BaTb2Te4 (Pnma): calculated and measured properties

Volume: calculated: r2SCAN+rVV10 35.44 Å³/atom; r2SCAN 36.12 Å³/atom | measured: 35.22 Å³/atom (diffraction)